In7Sn2 (space group P-31m)
functional: HSE12s
lowest zone-center optical phonon frequency (negative if imaginary): 31.72 1/cm

In$_4$BP$_3$Sb$_2$ (space group Cm)
functional: r2SCAN+rVV10
remark: doubtful: the gap is so narrow that the bands may be inverted
electron band mass: 0.24 m0

MgGeSe$_2$ (space group P$\bar{3}$m1)
functional: SCAN
ΔE$_f$: -0.73 eV per atom

orthorhombic SiS2 (space group Ibam), -1% uniaxial strain along [100]
functional: PET-OMat-S+D3(BJ) (machine-learned potential)
mean atomic volume: 23.7 A^3/atom
measured: unstrained SiS2 (Ibam): volume 24.96 Å³/atom (diffraction)

cadmium hafnate (space group R$\bar{3}$), biaxially strained by +2.4% in the (10$\bar{1}$0) plane, cell otherwise fixed
functional: r2SCAN50
computed band gap E$_g$: 7.56 eV

SnGePAs (space group R3m)
functional: N12
density of states within about 0.2 eV of the Fermi energy: 0.359 states/eV per atom
average v$_F$: 7.488 10⁵ m/s

SiO2 (space group P6322), +2.4% uniaxial strain along [0001], other dimensions held
functional: r2SCAN
lowest zone-center optical phonon frequency (negative if imaginary): 40.70 1/cm

CuZnAs (space group P63mc), +1.6% biaxial strain in the (11-20) plane
functional: PET-MAD-S 1.6 (machine-learned potential)
mean atomic volume: 18.3 A^3/atom